Calculated properties

LiOsO2F2 [I4_1md] / r²SCANh / magnetization M 0.00 μ_B/atom
NaIrTe2 [R-3m] / r²SCAN / density 7.66 g/cm3 / formation energy with respect to competing phases 54 meV/atom
Ag2PdCl4 [Cmce] / r²SCAN+rVV10 / ΔH_f -0.68 eV per atom
Ba4CoTaO8 [Cmmm] / PBEsol+DMFT at 600 K / share of the density of states projected onto magnetic ions at the poorer edge of that gap 12 %
CsAgF4 [I4/mcm] / r²SCANh / ΔH_f -1.89 eV per atom
β-MoB2 [R-3m] / r²SCAN / ΔH_f -0.45 eV per atom; vs expt.: MoB2 (hexagonal, P6/mmm): formation enthalpy = -96.3 kJ/mol (298 K)
BaMnP2 [P2_1/m] / r²SCAN / max. atomic moment 3.71 μB / magnetisation μ_0M 0.00 T / magnitude of the spin polarisation P at the Fermi energy 0.0 % / energetic preference for ferromagnetism over the lowest-lying alternative ordering -541 meV per magnetic atom
HgReF6 [R-3] / r²SCAN / ΔH_f -2.05 eV per atom
TaNS [P6_3mc] / r²SCAN+rVV10 / density 7.59 g/cm3 / E_coh 6.54 eV per atom
ScCuGe [P6_3mc] / GGA-PBE / density 6.04 g/cm3 / formation energy with respect to competing phases 5 meV/atom / E_coh 4.45 eV per atom / N(E_F) 0.15 per eV per atom
YOs2Ge2 [I4/mmm] / r²SCAN / magnetization M 0.00 μ_B/atom
GdAg2 [I4/mmm] / r²SCAN+rVV10 / magnetization M 0.00 μ_B/atom
SrNiF6 [R-3m] / GGA-PBE / volume per atom 12.9 Å³/atom; vs expt.: volume = 12.02 Å³/atom (diffraction)
NbVO3F3 [C2] / r²SCAN+rVV10 / volume per atom 17.4 Å³/atom
Na8P2Se [Immm] / r²SCAN / r2SCAN electronic dielectric constant 5.66
CsInI2 [Pmma] / r²SCAN+rVV10 / volume per atom 42.1 Å³/atom